Computed values

With MACE-MPA-0 (machine-learned potential), we obtain for In2BiSbS6 (space group Pmn21) (+1.5% biaxial strain in (100), no Poisson relaxation) a lowest q = 0 optical phonon frequency ν_opt (minus sign if imaginary) of 11.34 1/cm. With DFT-PBEsol, we obtain for CrVO4-type GaPO4 a bulk modulus B_0 of 114 GPa. With HISS, we obtain for YLu3Sb2Te2 (space group Cm) a DOS near E_F (about ±0.4 eV) of 0.333 states/eV per atom and an alloy formation enthalpy from the R-3m parent compounds Y2SbTe and Lu2SbTe of -0.431 meV atom⁻¹. Calculations on CsRbK2OI2 (space group I4mm) with r²SCAN+D3(BJ) yield a lowest q = 0 optical phonon frequency ν_opt (minus sign if imaginary) of 33.57 1/cm, a mean electronic dielectric constant ε_∞ of 2.882 and an orientationally averaged refractive index in the long-wavelength limit of 1.698. Calculations on Ni2CuIn (space group Fm-3m) with DFT (r2SCAN) yield a formation energy of -0.04 eV atom⁻¹. Calculations on KAgH3 (space group I4/mmm) with PET-OMat-S (machine-learned potential) yield an atomic volume of 14.1 Å^3/atom. Calculations on Nb2C (space group P-3m1) with MS1 yield a DOS near E_F (about ±0.2 eV) of 0.371 states/eV per atom and a mean Fermi speed of 3.192 10⁵ m/s. With LDA (VWN)+SOC, we obtain for Ta2NbRh (space group P4/mmm) a DOS near E_F (about ±0.2 eV) of 0.789 states/eV per atom and a mean Fermi speed of 3.768 10⁵ m/s. Calculations on SrMg2PtCd (space group I4mm) with PET-OMat-S (machine-learned potential) yield a Hill-averaged shear modulus G_H of 16.46 GPa, an E_VRH of 43.59 GPa, a C11 of 53.88 GPa, a C12 of 32.70 GPa, a C13 of 35.17 GPa and a C33 of 58.63 GPa. Calculations on Ba2BiI (space group R-3m) with evGW0@r²SCAN yield a calculated bandgap energy of 1.82 eV. With DFT-PBEsol, we obtain for HfPtAl (space group P63/mmc) (lattice parameters set to TiPtAl values) a DOS near E_F (about ±0.2 eV) of 0.459 states/eV per atom. With hybrid DFT (HSE06), we obtain for ScCu2GaO4 (space group P-3m1) a calculated direct gap E_g,dir of 3.616 eV. With DFT (r2SCAN), we obtain for In2GaAlAs4 (space group R3m) an a of 4.163 angstrom, a cell length c of 40.91 angstrom, a ρ of 5.079 g cm⁻³ and an average nearest-neighbour interatomic distance of 2.501 angstrom. With DFT-PBEsol, we obtain for Ag2Au2SnPbO4 (space group C2) a bulk modulus B_0 of 60 GPa. Calculations on Cd4HgTe5 (space group I-4m2) with PET-OMat-S (machine-learned potential) (remark: without LO-TO splitting) yield an ω_max(Γ) of 148 1/cm. With DFT (LDA), we obtain for Sr2ScRuO6 (space group Fm-3m) (remark: not the ground state) a DOS near E_F (about ±0.2 eV) of 0.506 states/eV per atom, an electron spin polarization in an energy window around E_F of 10.74 % and a largest on-site spin moment of 0.875 μ_B. In the lab, Sr2ScRuO6 (P21/c) shows an ordered moment of 1.97 μB (for Ru, 3 K, neutron powder diffraction).